formula & symmetry & case & theory & remark & mean atomic volume [A^3/atom] & observed \\
\hline
SnGa & #44 & - & SevenNet-l3i5 (machine-learned potential) & doubtful: it relaxed to a cell whose proportions differ from the given one's by over 8% & 23.7 & - \\
Ga4As3P & Cm & -2% biaxial strain in the (001) plane & r²SCAN+D3(BJ) & - & 21.4 & - \\
CuCr4AlTe8 & F-43m & +1.2% uniaxial strain along [110] & PBE & - & 26.4 & - \\
NbTaO$_5$ & #31 & - & PBE & - & 14.2 & - \\
ferroelectric LiNbO3 & R3c & started as Cc & SevenNet-0 (machine-learned potential) & - & 11.1 & volume 10.61 Å³/atom (293 K, diffraction) \\
YbO & Fm-3m & - & PBE+D3(BJ)-ATM & - & 13.6 & volume 14.35 Å³/atom (diffraction) \\
Ni$_4$CoMn$_3$ & #65 & (001) in-plane biaxial strain of +1.6% & MEAM (force field) & doubtful: it relaxed to a cell whose proportions differ from the given one's by over 8% & 11.7 & - \\
HfMgSc$_2$O$_6$ & #148 & at 3 GPa & PBEsol & - & 11.8 & - \\
NiPtSi$_2$ & #31 & - & optB88-vdW & - & 14.2 & - \\
Ta2O5 & Pmmn & at 3 GPa & SevenNet-0 (machine-learned potential) & - & 14.0 & Ta2O5 (Pmmm) at ambient pressure: volume 12.73 Å³/atom (diffraction) \\
Al5P4As & Imm2 & - & GFN1-xTB (tight binding) & - & 21.5 & - \\
WGa$_3$Sc$_3$O$_{12}$ & #146 & - & revTPSS & - & 11.0 & - \\
ordered Ga$_{0.5}$Al$_{0.5}$Sb & #160 & - & PET-OMat-S (machine-learned potential) & - & 30.1 & - \\
ordered Sn$_{0.3125}$Ge$_{0.0625}$Si$_{0.625}$ & #3 & (100) in-plane biaxial strain of +1% & r2SCAN & - & 24.7 & - \\
ordered CuSe$_{0.5}$Te$_{0.5}$ & #187 & ε_[0001] = -1.6%, uniaxial & LDA & - & 18.0 & - \\
ordered In$_{0.5}$Ga$_{0.5}$Se & #160 & - & PBEsol+D3(BJ) & - & 25.1 & - \\
CdCuMg$_2$ & #225 & - & LDA & - & 16.9 & - \\
AlIn$_5$N$_6$ & #115 & (001) in-plane biaxial strain of +2.25% & PBEsol & - & 14.7 & - \\
Ni$_5$PtPd$_2$ & #65 & - & MACE-MPA-0 (machine-learned potential) & - & 12.8 & - \\
NbCrS$_2$O$_{10}$ & #75 & - & AM05 & - & 11.2 & - \\
WS$_2$ & #14 & - & AM05 & - & 16.7 & WS2 (R3m): volume 17.74 Å³/atom (diffraction) \\
NbTaLi$_2$O$_6$ & #5 & ε_[010] = -0.5%, uniaxial & PBE & - & 12.5 & - \\
ordered Ti$_{0.5}$Zr$_{0.5}$O$_2$ & #65 & - & SevenNet-0 (machine-learned potential) & - & 12.0 & - \\
ordered GaP$_{0.5}$As$_{0.5}$ & #31 & (001) in-plane biaxial strain of -1% & PBEsol & - & 21.1 & - \\
Al$_2$V & #191 & - & revPBE & - & 15.1 & - \\
NaHTi2O5 & Cm & - & r²SCAN+D3(BJ) & - & 11.1 & - \\
AlGa$_5$As$_6$ & #156 & - & PBEsol & - & 23.0 & - \\
Nb$_2$B & #164 & - & PBEsol & - & 14.3 & - \\
wurtzite InSb & P63mc & - & PET-MAD-S 1.6 (machine-learned potential) & - & 35.0 & InSb (F-43m): volume 33.85 Å³/atom (diffraction) \\
InAlScYN$_4$ & #8 & ε_[001] = +2.4%, uniaxial & PET-MAD-S 1.6 (machine-learned potential) & - & 12.2 & - \\
anatase TiO$_2$ & #141 & at 4 GPa & rigid-ion Morse (force field) & - & 11.2 & TiO2 (I41/amd) at ambient pressure: volume 11.36 Å³/atom (diffraction) \\
Fe$_2$EuPAs & #107 & ε_[100] = -1.6%, uniaxial & PBE & - & 16.1 & - \\